{"formula": "rock salt calcium sulfide", "sg": "Fm-3m", "case": "+1.5% biaxial strain in the (001) plane, other dimensions held", "xc": "DFT (LDA)", "remark": "doubtful", "mean electron mass [m_e]": 0.40}
{"formula": "cubic aluminum antimonide", "xc": "GLLB-SC", "mean electron mass [m_e]": 0.35, "measured": "electron mass = 0.3 m_e (mean value)"}
{"formula": "hexagonal Li3P", "sg": "P63/mmc", "xc": "DFT-PBE", "mean electron mass [m_e]": 0.30}
{"formula": "ordered Ga0.5In0.5P", "sg": "P-4m2", "xc": "DFT-PBEsol", "mean electron mass [m_e]": 0.08, "measured": "Ga0.5In0.5P (alloy, F-43m): electron mass = 0.092 m_e (film, optically detected cyclotron resonance)"}
{"formula": "rhombohedral barium titanate", "xc": "DFT-r2SCAN", "mean electron mass [m_e]": 0.95, "measured": "BaTiO3 (P4mm): electron mass = 6.5 m_e"}
{"formula": "K2Li2TeS", "sg": "Imma", "xc": "DFT (LDA)", "mean electron mass [m_e]": 0.28}
{"formula": "AgZnPS4", "sg": "I-4", "xc": "DFT-PBE", "remark": "doubtful", "mean electron mass [m_e]": 0.39}
{"formula": "AlGa2N3", "sg": "P3m1", "case": "+3% biaxial strain in the (0001) plane, other dimensions held", "xc": "DFT-PBEsol", "mean electron mass [m_e]": 0.17}